r²SCAN predicts that RbWCl6 [C2/c] has a calculated minimum direct energy gap of 0.26 eV.

r²SCAN predicts that Ge1 K2 Te4 [P21/c] has a calculated minimum direct energy gap of 1.44 eV.

HSE06 gives Al2 As3 Ga1 [Cc] a calculated minimum direct energy gap of 2.35 eV.

HSE06 predicts that wurtzite-stannite Ag2HgSnSe4 has a calculated minimum direct energy gap of 0.43 eV.

HSE06 gives CuCdAlTe3 [C2221] a calculated minimum direct energy gap of 1.91 eV.

HSE06 predicts that stillwellite-type LaGeBO5 [P31] has a calculated minimum direct energy gap of 6.09 eV and a calculated energy gap including spin-orbit interaction of 6.07 eV.

HSE06 predicts that spinel MgGa2O4 has a calculated minimum direct energy gap of 5.14 eV.

HSEsol gives Nb2 O8 Sr3 [R-3m] a calculated minimum direct energy gap of 5.84 eV, a ρ_calc of 4.83 g/cm^3 and a decomposition energy (negative if stable) of 83 meV/atom.

HSE06 gives Pb2 Sb2 Te5 [P-3m1] a calculated minimum direct energy gap of 0.69 eV and a calculated energy gap including spin-orbit interaction of 0.14 eV.

HSE06 gives Sn2GeF8 [C2/m] a calculated minimum direct energy gap of 5.02 eV.

HSE06 gives Ba1 Be2 N2 [I4/mcm] a calculated minimum direct energy gap of 2.39 eV and a calculated energy gap including spin-orbit interaction of 2.34 eV.

HSE06 gives Cd1 In1 P1 S1 [R3m] a calculated minimum direct energy gap of 1.58 eV and a calculated energy gap including spin-orbit interaction of 1.54 eV.

HSE06 predicts that Ba1 Cu1 S3 Y1 [Cmcm] has a calculated minimum direct energy gap of 2.40 eV, a ρ_calc of 4.61 g/cm^3 and a decomposition energy (negative if stable) of -58 meV/atom.

HSE06 predicts that B1 Be1 Li1 O3 [P-1] has a calculated minimum direct energy gap of 8.35 eV.

HSE06 predicts that Li2 N2 Zr1 [P-3m1] has a calculated minimum direct energy gap of 3.59 eV, a calculated energy gap including spin-orbit interaction of 2.80 eV, a ρ_calc of 4.42 g/cm^3 and a decomposition energy (negative if stable) of -115 meV/atom.

HSE06 predicts that Mg2 N3 Ta1 [C2/m] has a calculated minimum direct energy gap of 2.54 eV and a calculated energy gap including spin-orbit interaction of 2.11 eV.

HSE06 predicts that Ba3 In2 O6 [Pmc21] has a calculated minimum direct energy gap of 3.20 eV.

HSE06 predicts that O4 Rb5 Y1 [Pbca] has a calculated minimum direct energy gap of 3.18 eV.

HSE06+D3 gives Ba1 Li2 Sn1 Te4 [I-42m] a calculated minimum direct energy gap of 1.15 eV, a calculated energy gap including spin-orbit interaction of 1.14 eV, a ρ_calc of 5.21 g/cm^3 and a decomposition energy (negative if stable) of 26 meV/atom.

HSE06 predicts that AsSeS [C2/m] has a calculated minimum direct energy gap of 1.13 eV and a calculated energy gap including spin-orbit interaction of 0.86 eV.

HSE06 predicts that Ge1 Ir1 Se1 [P21/c] has a calculated minimum direct energy gap of 1.28 eV and a calculated energy gap including spin-orbit interaction of 0.70 eV.

HSE06 gives Cu2Hg3S4 [Pbcn] a calculated minimum direct energy gap of 1.19 eV and a calculated energy gap including spin-orbit interaction of 1.20 eV.

HSE06 gives B1 Cu1 Hg2 S4 [I-4] a calculated minimum direct energy gap of 1.25 eV and a calculated energy gap including spin-orbit interaction of 1.26 eV.

HSE06 predicts that Pb2TeSe [R-3m] has a calculated minimum direct energy gap of 0.94 eV. Measurements on PbSe0.5Te0.5 (alloy, Fm-3m) find a band gap of 0.3 eV (300 K, optical gap).